Calculated properties

Task: estimate the DFT-r2SCAN result for Co2Ni7 in P-31m.
Answer: computed energy gap 0.00 eV

Task: estimate the DFT-r2SCAN result for SrAuTeO6 in C2.
Answer: max. atomic-sphere spin moment m_s 0.32 Bohr magnetons

Q: What does r2SCAN+rVV10 give for GaSe in P-6m2?
A: The modulus of elasticity in shear is 19.7 GPa, the elastic modulus (E) is 48.9 GPa, the transverse contraction ratio is 0.24, the crystallographic density D_x is 5.03 g cm⁻³, the modulus of hydrostatic compression is 26.1 GPa and the universal anisotropy factor A_U is 3.3.
In the lab, it shows a bulk modulus of 35.5 GPa (synchrotron X-ray diffraction in a diamond anvil cell). In the lab, GaSe (phase not stated) shows a density of 5.03 g/cm³ (298 K).

Q: What does DFT-r2SCAN give for Ba3Pt2Sn7 in Cmmm?
A: The ρλ along the worst axis is 37.1 ×10⁻¹⁶ Ω m².

Q: What does DFT-r2SCAN give for Ca2NiIr3Sb4 in P-4m2?
A: The σ_abs/V for a small spherical nanoparticle in water at λ = 400–700 nm is 26 μm²/μm³ and the σ_abs/V for a small spherical nanoparticle in water at λ = 700–1350 nm is 6.9 μm²/μm³.

Task: estimate the DFT-r2SCAN result for Ca6Si2NH in P2_1/c.
Answer: mean atoms-in-molecules (AIM) basin volume for Ca 15.1 Å3, mean atoms-in-molecules (AIM) basin volume for Si 49.6 Å3, mean atoms-in-molecules (AIM) basin volume for N 18.2 Å3 and mean atoms-in-molecules (AIM) basin volume for H 13.3 Å3

Q: What does r2SCAN+rVV10 give for ordered In1.5Al0.5Cl3 in Cmc2_1?
A: The Al–Cl nearest-neighbor distance is 2.12 Å and the In–Cl nearest-neighbor distance is 2.82 Å.

Task: estimate the r2SCAN+rVV10 result for Na3LaNd2S6 in C2/m.
Answer: average volume per atom 24.4 Å³/atom

Task: estimate the r2SCAN+rVV10 result for Ba7Bi2AsO2 in I4/mmm.
Answer: Ba–O nearest-neighbor distance 2.65 Å, Ba–Bi nearest-neighbor distance 3.55 Å and Ba–As nearest-neighbor distance 3.73 Å

Q: What does DFT-r2SCAN give for Zr5Rh4Cu in P4/mmm?
A: The PDOS(E_F) of zirconium 4d orbitals per eV per atom of Zr is 0.96, the PDOS(E_F) of rhodium 4d orbitals per eV per atom of Rh is 0.59 and the PDOS(E_F) of copper 3d orbitals per eV per atom of Cu is 0.24.

Task: estimate the DFT-r2SCAN result for ZrV4W in F-43m.
Answer: atomization energy per atom with SOC 5.26 eV/atom

Q: What does DFT-r2SCAN give for Zr3Al2 in P4_2/mnm?
A: The first-neighbor distance r(Al–Al) is 2.62 Å and the Zr–Al nearest-neighbor distance is 2.80 Å.